First-principles data

orthorhombic palladium monosilicide, (001) plane strained biaxially by -2% by DFT-LDA -> calculated band-gap energy 0.00 eV; vs measured: unstrained PdSi (B31, Pnma): band gap 0 eV (a metal, no gap)
La2IrAg in R3m, #160, in the unit cell of La2NiAg by hybrid DFT (HSE06) -> calculated band-gap energy 0.00 eV
Ag4Mg2InGa in P4/mmm, #123 by hybrid DFT (HSE06) -> calculated band-gap energy 0.00 eV
Si3C in P-3m1, +3% uniaxial strain along [11-20], other dimensions held by HSE12s -> calculated band-gap energy 0.00 eV
ZrV2S4Se2 in P-3m1, #164, (0001) plane strained biaxially by -0.75% by SCAN+rVV10 -> calculated band-gap energy 0.00 eV
Be2SnPbP4 in I-4, #82 by hybrid DFT (HSE06) -> calculated band-gap energy 0.85 eV
Ga5AlN6 in Cmmm, #65, (001) plane strained biaxially by -2% by hybrid DFT (HSE06) -> calculated band-gap energy 2.00 eV
MnFeB2 in Amm2, +1.5% biaxial strain in the (001) plane by HISS -> calculated band-gap energy 0.00 eV
CoRuPd4Al6 in I4/mmm by PBEsol+DMFT -> calculated band-gap energy 0.00 eV
hexagonal lithium peroxide in P6_3/mmc, #194 by PBE0 -> calculated band-gap energy 5.12 eV; vs measured: optical gap 3.0 eV (powder, 295 K, UV/Vis diffuse reflectance)
Be2HgZnS4 in Cm, #8 by hybrid DFT (HSE06) -> calculated band-gap energy 2.83 eV
beta-aluminum titanate in Cmcm, #63, (100) plane strained biaxially by -0.75% by DFT (PBEsol) -> calculated band-gap energy 2.98 eV
PbGeTe4 in I422, #97, (001) plane strained biaxially by +0.5% by r2SCAN+SOC -> calculated band-gap energy 0.00 eV
Ru2Pt in Immm, #71 by DFT (PBEsol) -> calculated band-gap energy 0.00 eV
In2Al3As2Sb3 in R3m, #160 by DFT (r2SCAN) -> calculated band-gap energy 0.63 eV
zinc-blende gallium antimonide in F-43m, #216 by hybrid DFT (HSE06) -> calculated band-gap energy 0.75 eV; vs measured: band gap 0.7 eV (sphalerite)
Sr2LaHfO6 in C2/m, #12 by OFR2 -> calculated band-gap energy 0.00 eV
NbCu2 in I4/mmm, #139, in the unit cell of NbNi2 by hybrid DFT (HSE06) -> calculated band-gap energy 0.00 eV
Fr2AgScBr2Cl4 in I4/mmm, #139 by DFT-LDA -> calculated band-gap energy 2.79 eV
rock-salt silver chloride by mTASK -> calculated band-gap energy 2.65 eV; vs measured: band gap 3.2 eV (indirect)
Mg4SiGeO8 in F-43m, #216 by RS-DDH -> calculated band-gap energy 7.43 eV
Mn5Si in R32 by TM -> calculated band-gap energy 0.00 eV
MgBePb2P4 in I-4, #82 by DD-PBE0 -> calculated band-gap energy 0.62 eV
PtTeS in P3m1 by HSEsol -> calculated band-gap energy 0.00 eV